Simulation summary

[GGA-PBEsol] Ti2LaKO6 (space group I-42m), (100) surface, t_film = 5.5 Å: electron affinity (EA) = 2.00 eV
[r²SCAN] CaSrPCl (space group P4/mmm), (110) surface, t_film = 12.1 Å: mean nearest-neighbour (NN) spacing = 2.879 Å, slab thickness between the outermost nuclei = 9.424 Å, minimum distance between any two atoms = 2.879 Å
[PBE+D3(BJ)] ordered Cd0.2Hg0.8Se0.8Te0.2 (space group Imm2): calculated ε(lowest unoccupied) − ε(highest occupied) = 0.000 eV
[LDA (VWN)] rocksalt hafnium nitride, (001) surface, t_film = 11.3 Å (remark: doubtful: it includes the strain energy of another functional's geometry): surface energy σ = 1.92 J m⁻²
[GGA-PBE] ZnMg2 (space group I4/mmm): N(E) within ~0.2 eV of EF = 0.333 states/eV per atom, ⟨vF⟩ = 11.88 10⁵ m/s
[revPBE] Ir3Fe (space group Pm-3m), (111) surface, t_film = 6.5 Å (remark: doubtful: it includes the strain energy of another functional's geometry): surface energy σ = 2.15 J m⁻²
[PBE0@PBE] zincblende aluminum phosphide (space group F-43m), (110) surface, t_film = 9.7 Å: calculated band-gap energy = 2.30 eV; vs experimental value: bulk AlP (F-43m): band gap 2.45 eV (300 K)
[SCAN] ordered Ge0.25Si0.75 (space group Pmc2_1), (010) surface, H-terminated 20.1 Å slab: IP = 4.51 eV
[GGA-PBE] yttrium niobate (space group P2_1): hole effective mass mh* harmonically averaged over directions = 2.009 m₀, Voigt–Reuss–Hill shear modulus = 71.14 GPa, VRH-averaged elastic modulus E = 181.4 GPa
[vdW-DF2] Ge2SbGaTe5 (space group P3m1), substitutional Bi on the Sb site, 1 of 4 replaced: N(E) within ~0.4 eV of EF = 0.330 states/eV per atom
[GGA-PBE] zinc-blende HfC (space group F-43m), (110) surface, 3.6 Å film: IP = 3.77 eV
[GGA-PBEsol] GeSi3O8 (space group Cmmm), neutral O vacancy (site 2 of 3), 24-atom cell: average nearest-neighbor outward relaxation at the defect site = -0.065 Å, largest host-atom relaxation distance = 0.421 Å
[r2SCAN+rVV10] carbon (space group Fmmm), free-standing 2D crystal, 3-layer slab (remark: doubtful): cleavage energy Ecl = 0.44 J m⁻²
[GGA-PBE] CsCl-type MoTa, (110) surface, t_film = 13.6 Å (remark: doubtful: it includes the strain energy of another functional's geometry): surface energy σ = 2.68 J m⁻²
[RPBE] ordered In1.5Ga0.5O3 (space group R3), neutral interstitial F atom, 40-atom cell, chemical potentials of the pure elements (remark: doubtful: it includes the strain energy of another functional's geometry): E_f = 1.56 eV
[LAK] W3VTi2N6 (space group Imm2) (remark: doubtful): N(E) within ~0.4 eV of EF = 0.200 states/eV per atom
[GGA-PBEsol] SnCdSiGeO7 (space group P1): volume = 12.5 Å3/atom
[GGA-PBEsol] YSc2N3 (space group I4/mmm), (110) surface, t_film = 6.9 Å: mean nearest-neighbour (NN) spacing = 2.209 Å, slab thickness between the outermost nuclei = 4.801 Å, minimum distance between any two atoms = 2.151 Å
[GGA-PBE] niobium tetratelluride (space group P4/mcc), (110) surface, t_film = 9.4 Å: calculated band-gap energy = 0.00 eV; vs experimental value: bulk NbTe4 (P4/mcc): band gap 0 eV (metallic, no gap)
[GGA-PBEsol] α-ThSi2-type LaSi2 (space group I41/amd): N(E) within ~0.4 eV of EF = 0.495 states/eV per atom
[r²SCAN] TiWRh2 (space group P4/mmm): N(E) within ~0.4 eV of EF = 0.802 states/eV per atom
[GGA-PBE] 2H-WS2 (space group P63/mmc), Cr substituting for W, 1 in 8 (remark: doubtful: it includes the strain energy of another functional's geometry): substitution energy = 0.66 eV
[RPBE] ordered In0.5Al0.5YN2 (space group P3m1), (11-20) surface, t_film = 7.2 Å: IP = 3.38 eV
[GGA-PBEsol] ordered Mg0.5Zn0.5O (space group Pmm2), substitutional Bi on the Zn site (site 1 of 3), 8.33% Bi substitution: calculated largest eigenvalue gap in the neighborhood of the Fermi level = 1.596 eV, calculated ε(lowest unoccupied) − ε(highest occupied) = 0.000 eV; vs experimental value: Mg0.5Zn0.5O (alloy, P63mc): band gap 4.5 eV (film)